Within PBEsol, AlIn2Zr3 (No. 123) is found to have a computed VBM–CBM gap of 0.00 eV. half-Heusler FeSbTa (+2.4% biaxial strain in the (111) plane, other dimensions held) was studied in MS1, where its computed VBM–CBM gap equals 0.88 eV. In the lab, unstrained FeSbTa (F-43m) shows a band gap of 0.53 eV (room-temperature FTIR reflectance).